DFT results

| formula | symmetry | system | method | calculated band-gap energy [eV] | experiment |
|---|---|---|---|---|---|
| HgZn₃Se₂Te₂ | Cm, No. 8 | - | r²SCANh | 1.46 | - |
| Co₆Mn₅Si (001) surface | Immm, No. 71 | d_slab = 11.9 Å | DFT-PBEsol | 0.00 | - |
| Sn₄Pd₂Ir | - | (101̄1) surface slab, film thickness ~11 Å, plane indexed on the ordered lattice, Pb replacing the outermost Sn atoms | DFT-r2SCAN | 0.00 | - |
| Be2Si2PSbAs2 | P1 | - | DFT-r2SCAN | 0.51 | - |
| ZnCdTe₂ (010) surface | Pmc2₁, No. 26 | d_slab = 7.7 Å | GW (G₀W₀@r²SCAN) | 3.17 | - |
| BiAgPd₄Ni₂ | P4/mmm, No. 123 | - | DFT-HSE06 | 0.00 | - |
| CoNi3Cu3 | Imm2 | - | DFT-PBEsol | 0.00 | - |
| Zr5Zn4Ga | P4/mmm | (110) surface, 8.7 Å film | DFT-r2SCAN | 0.00 | - |
| silicon (010) surface | P2₁/m, No. 11 | 9.6 Å thick hydrogen-passivated film | r²SCAN+rVV10 | 1.89 | bulk Si (phase not stated): band gap = 1.1 eV (indirect, bulk) |
| samarium mononitride | Fm3̄m, No. 225 | - | optB86b-vdW+U | 0.00 | SmN (Fm-3m): optical gap = 1.3 eV (give or take 0.1, at an unstated temperature, by optical reflection and transmission, on a polycrystalline film) |
| Pt₂SnS₂Se₄ | C2/m, No. 12 | 2D form, 1L | optB86b-vdW | 1.45 | - |
| CdO | - | (10-10) film, about 13 Å thick, with Se for the outermost O | HSEsol | 0.00 | - |